Simulation summary

Calculations on O2PtRh (space group P63/mmc) with DFT (r2SCAN) yield an E_form of -0.72 eV/atom.

With the study of doping limits (r2SCAN, against HSE06's band edges), we obtain for CeThO4 (space group R-3m) a Fermi-level limit for hole doping, measured upward from the top of the valence band of 1.57 eV and an n-type doping limit below the CBM of -0.84 eV.

With hybrid DFT (HSE06), we obtain for KLa2NaO8V2 (space group P21/m) a computed minimum direct band gap of 2.52 eV.

Calculations on H in an interstitial position (H_i) in Cu2S2SeSi (space group Cmc21) with r2SCAN, against HSE06's band edges yield a donor energy level below the bottom of the conduction band of 1.41 eV, a defect acceptor level above the valence band edge of 0.81 eV, a deepest defect energy level (above the VBM or below the CBM, whichever is closer) of 0.81 eV and a formation energy of H_i⁺ at the VBM of 0.97 eV.

Calculations on the (100) surface of NiIn8Te6 (space group Fm-3m) with PET-MAD, on structures that it relaxed and DFT didn't (remark: on the NiIn4Te2 side of (100), C next to Ni, O to In and Ni) yield a MLIP activation barrier Ea for CO2 dissociation from the gas phase at MLIP-optimized geometries of 0.60 eV, a MLIP activation barrier Ea for dissociation of adsorbed CO2 at MLIP-optimized geometries of 0.96 eV, a CO2 dissociation TS energy from a machine-learning potential on structures it optimized of 0.60 eV and a CO2 dissociation final-state energy EFS (adjacent fragments, ML potential energies and geometries) of -0.90 eV.

With PET-MAD corrected by r2SCAN+U, by classical dynamics, we obtain for BaMgO2 (space group P3121) (element: O, temperature: 1200, vacancies: 2) (remark: an upper limit) a log10 of the O tracer diffusion coefficient (or its upper bound) at 1200 K with 2% O vacancies, from MD with a DFT-corrected potential of -8.13 cm²/s and a log₁₀ σ_O (ionic, 1200 K, 2% of O sites vacant, value or upper limit) of -2.71 log₁₀ of S/cm.

With DFT (r2SCAN), we obtain for the (100) surface of NbV3Re4 (space group I4/mmm) a surface formation energy of 3.33 J m-2.

With r2SCANh, we obtain for GePt35S36 (space group Pmm2) a total magnetic moment per atom of 0.00 μB per atom.

Calculations on AlO2Tl (space group Pna21) with DFT (r2SCAN) yield an average volume per atom of 15.1 Å^3/atom. When AlO2Tl (R-3m) is measured, the volume is 14.90 Å³/atom (diffraction).

With hybrid DFT (HSE06), we obtain for CdCu2S2Se2Sn (space group C2) an average volume per atom of 23.1 Å^3/atom.

With DFT (r2SCAN), we obtain for pyrochlore yttrium digermanate (space group Fd-3m) an E_form of -2.85 eV/atom.

Calculations on Al2Ba2S5 (space group C2/c) with hybrid DFT (HSE06) yield a computed bandgap energy of 4.31 eV.

With hybrid DFT (HSE06), we obtain for cristobalite-type boron arsenate a computed minimum direct band gap of 7.30 eV and a computed band gap including spin-orbit coupling of 6.86 eV.

With DFT (r2SCAN), we obtain for iron monoaluminide (space group P21/m) (treated as non-magnetic) a calculated density of 5.90 g/cm^3, a cohesive energy (E_coh) of 4.11 eV/atom and a density of states at the Fermi energy of 1.073 per eV per atom. Measurements on FeAl (Pm-3m) find a density of 5.56 g/cm³.

With DFT (r2SCAN), we obtain for zinc metagermanate (space group P-31c) a total magnetic moment per atom of 0.00 μB per atom.

With r2SCANh, we obtain for Ca2O8Os3 (space group Cm) a computed bandgap energy of 1.23 eV.

With r2SCAN+rVV10, we obtain for BaGaOSb (space group P63mc) an E_form of -1.68 eV/atom.

Calculations on BeBiHSr (space group P-3m1) with DFT (r2SCAN) yield a r2SCAN high-frequency relative permittivity of 10.00.

With DFT (r2SCAN), we obtain for the (0 1 1) face of Ga2Ir3Mn (space group Immm) a work function φ of 4.71 eV.

Calculations on Be3WN4 (space group Pmn21) with DD-r2SCANH with spin-orbit coupling yield a DD-r²SCANH Eg(min. direct) − Eg(fundamental) of 0.31 eV.

Calculations on Fe2TiO4 (space group Fd-3m) with hybrid DFT (HSE06) yield a total magnetic moment per atom of 0.00 μB per atom. In experiments on it, the saturation moment per atom is 0.0514 μB (spinel).

Calculations on CsAl3Sb2Te2 (space group R3m) with HSE06+D3 yield an average volume per atom of 32.6 Å^3/atom.

Calculations on Ag7F4Pd (space group P2/m) with DFT (r2SCAN) yield a total magnetic moment per atom of 0.00 μB per atom.

With r2SCAN+rVV10, we obtain for T2-Al2C2Mg (space group P-3m1) a total magnetic moment per atom of 0.00 μB per atom.